Volume: theory against experiment

### C4H4N2O3 (P21/c)
| source | value | notes |
|---|---|---|
| r2SCAN+rVV10 | 9.75 Å³/atom | calculated |
| measured | 10.14 Å³/atom | 150 K, diffraction |

### ullmannite-type NiSbSe
| source | value | notes |
|---|---|---|
| DFT (r2SCAN) | 18.93 Å³/atom | calculated |
| DFT-PBE | 19.22 Å³/atom | calculated |
| r2SCAN+rVV10 | 18.66 Å³/atom | calculated |
| MACE-MPA-0 (machine-learned potential) | 18.9 Å³/atom | calculated |
| DFT-PBEsol | 18.25 Å³/atom | calculated |
| measured | 18.79 Å³/atom | diffraction |

### In5Se5Cl (P21/m)
| source | value | notes |
|---|---|---|
| r2SCAN+rVV10 | 26.35 Å³/atom | calculated |
| measured | 26.20 Å³/atom | diffraction |

### C2H6F3NOSi (P21/c)
| source | value | notes |
|---|---|---|
| r2SCAN+rVV10 | 9.55 Å³/atom | calculated |
| measured | 10.52 Å³/atom | 133 K, diffraction |

### MnP-type PdSi (Pnma)
| source | value | notes |
|---|---|---|
| HSE12 | 14.55 Å³/atom | calculated |
| rev-vdW-DF2 | 14.91 Å³/atom | calculated |
| DFT-PBE | 15.05 Å³/atom | calculated |
| DFT (LDA) | 14.28 Å³/atom | calculated |
| r2SCAN+rVV10 | 14.64 Å³/atom | calculated |
| PET-MAD-S 1.6 (machine-learned potential) | 14.73 Å³/atom | calculated |
| DFT-PBEsol | 14.54 Å³/atom | calculated |
| AM05 | 14.48 Å³/atom | calculated |
| measured | 14.65 Å³/atom | diffraction |
| measured | 14.51 Å³/atom | diffraction |

### C21H21ClSn (R3)
| source | value | notes |
|---|---|---|
| r2SCAN+rVV10 | 10.52 Å³/atom | calculated |
| measured | 11.15 Å³/atom | 298 K, diffraction |

### C6H4N8O3 (C2/c)
| source | value | notes |
|---|---|---|
| r2SCAN+rVV10 | 10.28 Å³/atom | calculated |
| measured | 11.09 Å³/atom | 293 K, diffraction |

### Cs2KCrF6 (Fm-3m)
| source | value | notes |
|---|---|---|
| r2SCAN+U | 18.19 Å³/atom | calculated |
| PBE+U | 19.34 Å³/atom | calculated |
| DFT-PBE | 19.17 Å³/atom | calculated |
| DFT-PBEsol | 17.87 Å³/atom | calculated |
| hybrid DFT (HSE06) | 18.66 Å³/atom | calculated |
| MS-B86bl | 19.94 Å³/atom | calculated |
| DFT (r2SCAN) | 18.16 Å³/atom | calculated |
| MACE-MPA-0 (machine-learned potential) | 19.89 Å³/atom | calculated |
| measured | 18.25 Å³/atom | diffraction |